ilmenite-type NiTiO3; rigid-ion Morse (force field) (remark: not the ground state); volume 10.4 Å³/atom [experiment: volume = 10.08 Å³/atom (diffraction)]
Sr2La2O2S3 (C2/m); PBEsol (remark: without LO-TO splitting); top zone-centre optical mode 524 cm⁻¹
NaIO3 (R3m); SevenNet-0+D3(BJ) (machine-learned potential); formation energy from the elements -1.04 eV atom⁻¹ [experiment: NaIO3 (Pnma): formation enthalpy = -481.8 kJ/mol, or -0.9987 eV/atom (298.15 K, National Bureau of Standards evaluation of thermochemical measurements)]
TaO (R-3m), at 4 GPa; HSE06; computed Eg 0.00 eV
Mn2Ga2Ge (P-3m1); HSE06 (remark: doubtful); volume 17.9 Å³/atom
C2H3AgClN (P21/m), at 4.5 GPa; PET-OMat-S+D3(BJ) (machine-learned potential); lowest zone-center optical phonon frequency (negative if imaginary) 42.04 cm⁻¹
Mg6Se2TeS3 (P1); PBEsol (remark: without LO-TO splitting); top zone-centre optical mode 340 cm⁻¹
SrRuCdH6 (R3m); WC; computed Eg 2.32 eV
MgHg3O4 (Cmcm); MACE-MPA-0 (machine-learned potential) (remark: doubtful: it relaxed to a cell whose proportions differ from the given one's by over 8%); formation energy from the elements -0.92 eV atom⁻¹
CrB-type ScSi, at 5 GPa; r2SCAN; a-axis lattice constant 3.931 Å; lattice parameter b 9.759 Å; c lattice constant 3.612 Å; density 3.501 g cm⁻³; ⟨dNN⟩ 2.564 Å; shortest Sc nearest-neighbour distance 2.729 Å [experiment: ScSi (Cmcm): a = 3.988, b = 9.882, c = 3.659 Å (powder, experimental cell quoted from ICSD 42946, on the paper's own axes); ScSi (CrB type, Cmcm) at ambient pressure: density = 3.36 g/cm³]
InAl2N3 (P3m1); PBEsol; computed smallest direct gap 0.985 eV
Cu7In (Fm-3m), fixed Pt7In cell; r2SCAN; electron-phonon coupling constant λ 0.679; electron mean free path (EMFP) at 300 K 6.815 nm
Sc2Pd2PBiO2 (P4mm); PBEsol (remark: without LO-TO splitting); top zone-centre optical mode 544 cm⁻¹
SrHfO3 (Cmcm), biaxially strained by -1.5% in the (001) plane; HSE06; computed smallest direct gap 4.854 eV [experiment: SrHfO3 (Pnma): band gap = 6.1 eV (film, spectroscopic ellipsometry)]
Ni3Zn3Al (R-3m); r2SCAN; ρab (phonon-limited, 300 K) 16.05 μΩ-cm; phonon contribution to the c-axis resistivity at 300 K 14.42 μΩ-cm; electron-phonon coupling constant λ 0.255; electron mean free path (EMFP) at 300 K 9.457 nm
BeCdGe2Bi4 (I-4); SevenNet-0 (machine-learned potential); volume 32.8 Å³/atom
CdSe (R3m); Stillinger-Weber (force field); volume 27.7 Å³/atom [experiment: CdSe (P63mc): volume = 28.05 Å³/atom (diffraction)]
3R graphite (C); GFN1-xTB (tight binding); volume 8.5 Å³/atom [experiment: volume = 8.74 Å³/atom (diffraction)]
BaPbZnO2Br2 (Cm); PBEsol; volume 22.6 Å³/atom
ordered Ga0.5Al0.5N (R-3m); B1WC; computed smallest direct gap 3.854 eV
Hf3Ru2Ni (P4/mmm); PBEsol+DMFT; largest persistent d-electron local moment in the paramagnet 0.172 Bohr magnetons; largest equal-time local magnetic moment of any d shell 1.458 Bohr magnetons; quasiparticle mass enhancement 1/Z 1.186
Li5In4 (P-3m1); SCAN+rVV10; electronic density of states near the Fermi level (within about 0.2 eV) 0.158 states/eV per atom
AgAl5 (C2/m); EAM (force field); compression modulus 91 GPa
YScIn2N4 (P4mm); LDA (remark: doubtful); harmonic mean of the directional hole effective masses 0.740 mₑ
La6AlInC2 (Fm-3m); SevenNet-0 (machine-learned potential); compression modulus 58 GPa
SnCuP (P-62m); PBEsol; formation energy from the elements 0.12 eV atom⁻¹
ZrPt2SSe5 (P3m1), +2.25% [0001] uniaxial strain; GFN1-xTB (tight binding) (remark: doubtful: it relaxed to a cell whose proportions differ from the given one's by over 8%); volume 20.0 Å³/atom
Ca2PF (Pmmn); MACE-MPA-0 (machine-learned potential); volume 21.5 Å³/atom
GeP (R-3m); HSE06+D3(BJ) (remark: doubtful); computed Eg 0.21 eV [experiment: GeP (C2/m): band gap = 0.9 eV]
fluorite-type PtAl2 (Fm-3m); r2SCAN; electronic density of states near the Fermi level (within about 0.2 eV) 0.379 states/eV per atom; average electron speed at the Fermi level 10.34 10⁵ m/s
Sc2SiGeSe6 (R3); HSE06+D3(BJ); computed Eg 1.87 eV
K3SbS3 (R3m); r2SCAN; static relative permittivity 8.1